Simulation summary

formula & space group & functional & result & observed \\
\hline
alpha-TeO2 & - & r2SCAN+rVV10 & unit cell dimension a 4.787 Å; c-axis lattice parameter 7.630 Å & a = 4.796, c = 7.626 Å (paratellurite, single crystal) \\
BeAl2O4 & Pnma & optB88-vdW & unit cell dimension a 9.471 Å; b-axis length 5.514 Å; c-axis lattice parameter 4.453 Å & a = 9.396, b = 5.471, c = 4.424 Å (298 K, diffraction, on the paper's own axes) \\